DFT results

Crystal & Space group & System & observed & Theory & Result \\
\hline
PtAl$_{2}$In$_{6}$O$_{8}$ & Fm$\bar{3}$m & - & - & HISS+SOC & volume 14.2 Å³ per atom \\
SnCu$_{2}$Sr & P6$_{3}$/mmc & - & - & r2SCAN meta-GGA & volume 22.8 Å³ per atom \\
Pd$_{5}$Ti$_{3}$ & P4/mmm & - & - & DFT (PBEsol) & computed VBM–CBM gap 0.00 eV \\
ZrPo(10$\bar{1}$0) & P6$_{3}$/mmc & 16.3 Å film & - & HSE06 hybrid DFT & N(E) within ~0.2 eV of E$_{F}$ 0.482 states/eV per atom \\
Zr$_{4}$HfN$_{4}$ & I4/m & hafnium-site tantalum, 1 in 4 & - & r2SCAN meta-GGA & energy of substitution 0.77 eV \\
AlAu$_{2}$Ti(110) & Fm$\bar{3}$m & 11.3 Å film & - & DFT-LDA & N(E) within ~0.2 eV of E$_{F}$ 0.812 states/eV per atom \\
strontium yttrium tantalate (Sr$_{2}$YTaO$_{6}$) & P2$_{1}$/c & - & volume 14.04 Å³/atom (293 K, diffraction) & DFT (PBEsol) & volume 13.9 Å³ per atom \\
Sn3Ge7Si2 & P3m1 & neutral Ge vacancy (site 2 of 7), 36-atom cell, from the pure elements & - & r2SCAN meta-GGA & defect formation energy 2.45 eV \\